DFT results

HSEsol predicts that Al<sub>3</sub>GaBAs<sub>5</sub>(11-20) (#160) (3.9 Å thick) has a calculated energy gap of 2.23 eV.
HISS predicts that a (10-10)-oriented surface of Cs<sub>2</sub>SnCl<sub>6</sub> (cesium tin chloride) (#164) (12.5 Å thick) has a calculated energy gap of 4.91 eV. In the lab, bulk Cs2SnCl6 (cubic vacancy-ordered perovskite, Fm-3m) shows an optical gap of 4.4 eV (powder, optical absorption).
HSE06 hybrid DFT gives La<sub>6</sub>C<sub>2</sub>N(010) (#12) (5.5 Å thick) a calculated energy gap of 0.00 eV.
DFT (PBEsol) gives a (010)-oriented surface of BaSi<sub>2</sub> (barium silicide) (#12) (6.3 Å thick) a calculated energy gap of 0.00 eV. Experimentally, bulk BaSi2 (Pnma) has a band gap of 1.3 eV.
HSE06 hybrid DFT predicts that orthorhombic CaGeO<sub>3</sub> perovskite(001) (7.9 Å thick) has a calculated energy gap of 3.17 eV.
DFT-LDA gives a (110)-oriented surface of Ni-Cu-Zn compound NiCu<sub>2</sub>Zn<sub>3</sub> (#123) (7.6 Å thick) a calculated energy gap of 0.00 eV.
DFT-LDA gives a (001)-oriented surface of Ta<sub>2</sub>WC<sub>3</sub> (tantalum tungsten carbide) (#139) (13.2 Å thick) a calculated energy gap of 0.00 eV.
optPBE-vdW predicts that a two-dimensional crystal of CrMnSe<sub>4</sub> (chromium manganese selenide) (#10) (1-layer) has a calculated energy gap of 0.00 eV.
r2SCAN meta-GGA gives the Ni-Au-Sn compound NiAuSn<sub>2</sub> (#59) a calculated energy gap of 0.00 eV.
HSE06 hybrid DFT predicts that Sc6FeZn5 (Immm) has a calculated energy gap of 0.00 eV.
HSEsol gives a (10-10)-oriented surface of Sc<sub>3</sub>NiGa<sub>3</sub>Ge<sub>2</sub> (scandium nickel gallium germanide) (#189) (17.2 Å thick) a calculated energy gap of 0.00 eV.
HSE06 hybrid DFT gives NiCoPdIrSi<sub>2</sub> (#25) a calculated energy gap of 0.00 eV.
vdW-DF-cx gives the Sr-Mg-Cd-La compound Sr<sub>3</sub>Mg<sub>3</sub>CdLa (#107) a calculated energy gap of 0.00 eV.
HSE06 hybrid DFT gives B<sub>2</sub>PAs (#122) a calculated energy gap of 1.86 eV.
DFT (PBEsol) gives MgCaS<sub>2</sub>O<sub>8</sub> (#164) a calculated energy gap of 5.78 eV.
DFT (PBEsol) predicts that a (010)-oriented surface of ScAlO<sub>3</sub> (scandium aluminum oxide) (#11) (9.7 Å thick) has a calculated energy gap of 3.72 eV.
HSE03 gives the (10-10) surface of CoGa2Al6 (P-62m) (11.8 Å film) a calculated energy gap of 0.00 eV.
HSE06 hybrid DFT predicts that a (11-20) film of GaAl3P3As (about 10 Å thick (on the ordered crystal's own axes)) has a calculated energy gap of 2.33 eV.
HSE06 hybrid DFT gives Sn<sub>4</sub>GeTe<sub>5</sub>(100) (#79) (14.7 Å thick) a calculated energy gap of 0.90 eV.
HISS+SOC predicts that a thin film exposing the (001) face of Sc-Ga-Sn compound Sc<sub>2</sub>GaSn<sub>3</sub> (roughly 8 angstroms thick, using the ordered phase's crystallographic axes, outermost tin atoms replaced by germanium) has a calculated energy gap of 0.00 eV.
DFT (PBEsol) predicts that a (110)-oriented surface of Zr-Ti-Mo-Pd compound ZrTiMoPd (#216) (4.5 Å thick) has a calculated energy gap of 0.00 eV.
B1WC gives SnCs<sub>2</sub>BrClI<sub>2</sub> (#12) a calculated energy gap of 2.00 eV.
r2SCAN meta-GGA predicts that Y<sub>5</sub>SbBi<sub>4</sub> (#87) has a calculated energy gap of 0.00 eV.
r2SCAN+D3(BJ) gives a two-dimensional crystal of VSiTe (#129) (2-layer) a calculated energy gap of 0.00 eV.
HSE06+D3 gives AuAlS<sub>2</sub> (gold aluminum sulfide) (#72) a calculated energy gap of 2.32 eV.
HSE06 hybrid DFT predicts that Cs<sub>2</sub>PbF<sub>6</sub> (cesium lead fluoride) (#164) has a calculated energy gap of 5.95 eV.
DFT (PBEsol) predicts that the (010) surface of CaPtAl (Pbcm) (11.3 Å film) has a calculated energy gap of 0.00 eV.
HSE06 hybrid DFT gives a thin film exposing the (110) face of V-Pt compound VPt<sub>8</sub> (thickness ≈ 12 Å, Pd substituted for the outermost Pt) a calculated energy gap of 0.00 eV.
HSE06+D3(BJ) predicts that TiSn<sub>2</sub>S<sub>4</sub>Se<sub>2</sub> (#12) has a calculated energy gap of 0.67 eV.
AM05 predicts that Pt<sub>6</sub>Al<sub>5</sub>In<sub>3</sub>Si (platinum aluminum indium silicide) (#146) has a calculated energy gap of 0.00 eV.
HSE06 hybrid DFT gives a (10-10)-oriented surface of Ba<sub>2</sub>SrS<sub>3</sub> (barium strontium sulfide) (#164) (11.4 Å thick) a calculated energy gap of 2.07 eV.
DFT (PBEsol) predicts that a (110)-oriented surface of Ti-Nb compound TiNb (#221) (9.1 Å thick) has a calculated energy gap of 0.00 eV.